Computed values

| Crystal | Symmetry | System | experimental value | Theory | Remark | net magnetization [μB per atom] |
|---|---|---|---|---|---|---|
| Fe₃Au₅ | P2/m, monoclinic | - | - | LDA | not the ground state | 0.00 |
| URhSn₅ | P4/mmm, tetragonal | - | - | LDA | - | 0.31 |
| antiperovskite FeCo₃N | - | +2.4% uniaxial strain along [110] | - | LDA (VWN) | - | 1.44 |
| MnRh₂SO₈ | P2/m, monoclinic | - | - | HSE06 | - | 0.25 |
| VHfS4 | I-4 | - | - | PBEsol | - | 0.17 |
| MnAl | Pm-3m | +1.5% uniaxial strain along [111], other dimensions held | - | WC | - | 0.94 |
| Fe5Co2Ni | Cmm2 | +2% uniaxial strain along [100], other dimensions held | - | SOGGA | - | 2.04 |
| ZrMnPt₂ | Pmmm, orthorhombic | -1% biaxial strain in the (001) plane | - | PBEsol | not the ground state | 0.00 |
| FeCo₂PtNi₄ | Pmmm, orthorhombic | - | - | PBEsol+SOC | - | 1.12 |
| rock-salt AmP | - | - | - | LDA | - | 2.99 |
| NiAuCo₃In | P6̄m2, hexagonal | - | - | r2SCAN | - | 0.97 |
| FeCo₂Ni | P4/mmm, tetragonal | on the lattice of WCo2Ni | - | MS1 | - | 1.80 |
| Fe2MnNi5 | Pmmm | - | - | PBEsol | - | 1.43 |
| ZrNi₄Sb | F4̄3m, cubic | +2.4% biaxial strain in the (001) plane, other dimensions held | - | HSE06 | - | 0.20 |
| TmZnAl | P6₃/mmc, hexagonal | - | - | PBEsol | - | 0.45 |
| Ca₂IrBiO₆ | P1̄, triclinic | on the lattice of Sr2IrBiO6 | - | LDA | - | 0.00 |
| IrPd₃Ni | Cm, monoclinic | - | - | LDA | - | 0.00 |
| Fe₇Ga | I4/mmm, tetragonal | - | - | r2SCAN | - | 2.23 |
| Co4AgSn5 | P4/mmm | - | - | PBEsol | - | 0.24 |
| Fe₅Ge | P3̄m1, trigonal | - | - | LDA+SOC | - | 1.69 |
| inverse Heusler Fe₂CoSi | - | +3% biaxial strain in the (001) plane | unstrained Fe2CoSi (F-43m): saturation moment per atom = 1.3 μB (polycrystal, 1.8 K, SQUID magnetometry) | LDA | - | 1.19 |
| DyRuNi | Imma, orthorhombic | -3.6% biaxial strain in the (100) plane | - | PBEsol | doubtful: the cells may be in different spin or electronic states, so their differences needn't come from the stated change | 1.63 |
| Hf3Cr2In3 | Immm | spins alternating (001) planes | - | PBEsol | - | 0.00 |
| PuSe₂ | P4/nmm, tetragonal | +1.5% biaxial strain in the (001) plane, other dimensions held | - | optB86b-vdW | - | 1.64 |